Computed values

As measured, Pd3Fe (Pm-3m) has a saturation moment per atom of 1.1 μB (Cu3Au type, atomically ordered, low temperature). PBEsol predicts that L12 Pd3Fe (#221) has a net magnetic moment μ of 1.1 μB per atom.

As measured, Co2MnSi (Fm-3m) has a saturation moment per atom of 1.25 μB (Heusler L2_1, low temperature magnetometry). PBE predicts that Heusler Co2MnSi (Fm-3m) has a net magnetic moment μ of 1.3 μB per atom.

PBE predicts that Fe2CoNiB2 (#42) has a net magnetic moment μ of 0.8 μB per atom.

PBE gives the (100) surface of BaCoNiAs2 (#119) (thickness t = 4.0 Å) a net magnetic moment μ of 0.2 μB per atom.

PBE predicts that ordered Hf0.5Ti0.5TaO4 (#139) has a net magnetic moment μ of 0.2 μB per atom.

PBE gives a slab cut parallel to the (0001) plane of Fe3Ni2 (~8 Å slab cut parallel to {111} of the cubic parent structure, with W occupying the outermost Fe sites) a net magnetic moment μ of 0.8 μB per atom.

PBE gives the (110) surface of MnCoPdNi (#25) (thickness t = 6.5 Å) a net magnetic moment μ of 1.7 μB per atom.

PBEsol predicts that the (001) surface of β-cobalt (thickness t = 3.5 Å) has a net magnetic moment μ of 1.8 μB per atom.

PBE gives the (110) surface of FeCo4 (#139) (thickness t = 5.3 Å) a net magnetic moment μ of 2.0 μB per atom.

PBE gives the (11-20) surface of RhCo (P-6m2) (5.3 Å film) a net magnetic moment μ of 1.5 μB per atom.

PBEsol gives AlRhCo2 (#47) a net magnetic moment μ of 0.6 μB per atom.

PBE predicts that the (0001) surface of Mn3Sn (P63/mmc) (8.5 Å film) has a net magnetic moment μ of 1.6 μB per atom.

HSE06 predicts that the (100) surface of chromium niobate (#119) (thickness t = 3.9 Å) has a net magnetic moment μ of 0.5 μB per atom.

PBEsol gives CoPtNi (I4mm) a net magnetic moment μ of 0.9 μB per atom.

B3LYP gives Gd3Sc4InO12 (#156) a net magnetic moment μ of 1.1 μB per atom.

PBEsol predicts that the (11-20) surface of RhCu (#187) (thickness t = 5.3 Å) (remark: doubtful) has a net magnetic moment μ of 0.4 μB per atom.